Task: estimate the Stillinger-Weber (force field) result for Hg2Zn4Se3Te3 (space group P3m1) (remark: without LO-TO splitting).
Answer: top optical phonon 310 cm⁻¹

Task: estimate the PET-MAD-S 1.6 (machine-learned potential) result for Fr5CuO2Te (space group P4/mmm) (-3% biaxial strain in the (110) plane) (remark: without LO-TO splitting).
Answer: top optical phonon 667 cm⁻¹

Task: estimate the DFT-HSE06 result for Ti4Al3 (space group P6/mmm) (remark: without LO-TO splitting).
Answer: top optical phonon 502 cm⁻¹

Task: estimate the DFT-r2SCAN result for K2PdSe2 (space group Immm) (remark: without LO-TO splitting).
Answer: top optical phonon 231 cm⁻¹

Q: What does DFT-r2SCAN give for Ti3Ag4 (space group I4/mmm) (remark: without LO-TO splitting)?
A: The top optical phonon is 286 cm⁻¹.

Task: estimate the DFT-PBEsol result for ordered Si0.125Ge0.875 (space group I-42m) (remark: without LO-TO splitting).
Answer: top optical phonon 380 cm⁻¹

Task: estimate the DFT-r2SCAN result for Ag2CuSiTe4 (space group I-42m) (+3% uniaxial strain along [001], other dimensions held) (remark: without LO-TO splitting).
Answer: top optical phonon 311 cm⁻¹

Task: estimate the Stillinger-Weber (force field) result for ordered CdS0.6Se0.2Te0.2 (space group R3m) (remark: without LO-TO splitting).
Answer: top optical phonon 367 cm⁻¹

Task: estimate the PET-OMat-S (machine-learned potential) result for ordered CdS0.4Te0.6 (space group R3m) (remark: without LO-TO splitting).
Answer: top optical phonon 264 cm⁻¹

Task: estimate the DFT-PBEsol result for RhPtAl2 (space group Pmmm) (remark: without LO-TO splitting).
Answer: top optical phonon 394 cm⁻¹

Q: What does r2SCAN+D3(BJ) give for AsOF (space group P-1) (at 4 GPa) (remark: without LO-TO splitting)?
A: The top optical phonon is 695 cm⁻¹.

Q: What does DFT-PBEsol give for CdO (space group F-43m) (at 9 GPa) (remark: without LO-TO splitting)?
A: The top optical phonon is 390 cm⁻¹.
Experiment gives CdO (rocksalt, Fm-3m) at ambient pressure a highest zone-centre phonon of 262 cm⁻¹ (infrared measurements).

Task: estimate the DFT-PBEsol result for L12 Au3Ni (space group Pm-3m) (remark: without LO-TO splitting).
Answer: top optical phonon 178 cm⁻¹

Q: What does DFT-r2SCAN give for BaSr2ZnSi2O8 (space group P-3m1) (-1.5% biaxial strain in the (11-20) plane) (remark: without LO-TO splitting)?
A: The top optical phonon is 1035 cm⁻¹.

Q: What does DFT-r2SCAN give for AgCuSc2Se4 (space group I-42m) (+1.5% uniaxial strain along [001]) (remark: without LO-TO splitting)?
A: The top optical phonon is 273 cm⁻¹.

Q: What does DFT-PBEsol give for LaPd4Zn (space group Cmmm) (remark: without LO-TO splitting)?
A: The top optical phonon is 261 cm⁻¹.

Q: What does SevenNet-l3i5 (machine-learned potential) give for LuPt (space group Cmcm) (remark: without LO-TO splitting)?
A: The top optical phonon is 123 cm⁻¹.

Task: estimate the DFT-r2SCAN result for Ca2NbO4 (space group I4/mmm) (remark: without LO-TO splitting).
Answer: top optical phonon 684 cm⁻¹

Task: estimate the DFT-HSE06 result for In3SeS (space group P2/m) (remark: without LO-TO splitting).
Answer: top optical phonon 226 cm⁻¹

Task: estimate the DFT-HSE06 result for InAu2Bi (space group Pm) (remark: doubtful: it relaxed to a cell whose proportions differ from the given one's by over 8%; without LO-TO splitting).
Answer: top optical phonon 118 cm⁻¹

Task: estimate the DFT-HSE06 result for Cs2KCo3Se6 (space group C2/m) (remark: without LO-TO splitting).
Answer: top optical phonon 289 cm⁻¹

Task: estimate the DFT (LDA) result for ordered Sr0.25Ca0.75S (space group P4/mmm) (remark: without LO-TO splitting).
Answer: top optical phonon 293 cm⁻¹

Q: What does DFT-r2SCAN give for BaZrF6 (space group Cmme) (+3% biaxial strain in the (001) plane) (remark: without LO-TO splitting)?
A: The top optical phonon is 549 cm⁻¹.

Task: estimate the SevenNet-0 (machine-learned potential) result for MoCu5 (space group Cmmm) (on the lattice of MoNi5) (remark: without LO-TO splitting).
Answer: top optical phonon 275 cm⁻¹